r2SCAN+rVV10 predicts that GaGdI in P-3m1, No. 164 has a magnetization M of 0.0 μ_B/atom.

DFT-r2SCAN gives CrMg2Mn3O8 in P-1, No. 2 a theoretical energy band gap of 0.8 eV.

As measured, Pd2Sb (naldrettite, Cmc21) has a density of 10.694 g/cm³ (calculated from X-ray cell). DFT-r2SCAN gives Pd2Sb in Pnma, No. 62 a calculated density of 10.53 g/cc, an energy above the convex hull of competing phases of 24 meV atom⁻¹, a cohesive energy (E_coh) of 4.00 eV atom⁻¹ and a density of states at the Fermi energy of 0.45 per eV per atom.

DFT-r2SCAN predicts that CsRb2BiF6 in P21 has a calculated density of 4.64 g/cc, an energy above the convex hull of competing phases of 6 meV atom⁻¹ and a cohesive energy (E_coh) of 3.81 eV atom⁻¹.

r2SCAN+D4 gives NH4PBr4 in P-1 a theoretical smallest direct band-gap energy E_g,dir of 2.97 eV.

DFT-r2SCAN gives GdPd2S in Cmcm, No. 63 a magnetization M of 0.0 μ_B/atom.

DFT-r2SCAN gives SrMgTiO4 in Pnma a mean atomic volume of 12 Å^3/atom.

DFT-PBE predicts that CaFe3O5 in Cmcm, No. 63 has a theoretical energy band gap of 0.0 eV.

r2SCAN+D4 predicts that AlBrTe in Pnma, No. 62 has a magnetization M of 0.0 μ_B/atom.

DFT-r2SCAN predicts that Pd2Au2PbSb3 in Imm2 has a magnetization M of 0.0 μ_B/atom.

a Pourbaix diagram (r2SCAN, with tabulated energies of ions and oxides) gives Be4FeMn in P-3m1, No. 164 (pH: 7) a Gibbs free energy relative to the stable Pourbaix phases at 1.23 V and pH 7 of 5.21 eV atom⁻¹, a dissolved plus gaseous atom fraction on an O- and H-free basis (pH = 7, E = 1.23 V) of 0.0 % and a PBR based on oxygen-containing solid products (pH 7, 1.23 V) of 2.0.

In the lab, MoS2 (P63/mmc) shows a cohesive energy of 5.13 eV per atom (heats of formation). In the lab, MoS2 (hexagonal, P63/mmc) shows a density of 5060 kg/m³ (298 K). DFT-PBE gives MoS2 in F-43m, No. 216 a calculated density of 4.80 g/cc, an energy above the convex hull of competing phases of 265 meV atom⁻¹, a cohesive energy (E_coh) of 4.77 eV atom⁻¹ and a density of states at the Fermi energy of 0.70 per eV per atom.

DFT-r2SCAN gives CePbPt5 in R-3, No. 148 a calculated density of 16.48 g/cc, an energy above the convex hull of competing phases of 53 meV atom⁻¹, a cohesive energy (E_coh) of 5.69 eV atom⁻¹ and a density of states at the Fermi energy of 0.81 per eV per atom.

DFT-r2SCAN predicts that AsCeCo2N in Cmcm, No. 63 has a calculated density of 8.39 g/cc, an energy above the convex hull of competing phases of 14 meV atom⁻¹, a cohesive energy (E_coh) of 5.01 eV atom⁻¹ and a density of states at the Fermi energy of 0.66 per eV per atom.

As measured, ILa5Sn3 (P63/mcm) has a volume of 31.45 Å³/atom (diffraction). DFT-PBE predicts that ILa5Sn3 in P6_3/mcm, No. 193 has a mean atomic volume of 33 Å^3/atom.

DFT-r2SCAN gives HgNa2Pb in Cmcm, No. 63 a mean atomic volume of 29 Å^3/atom.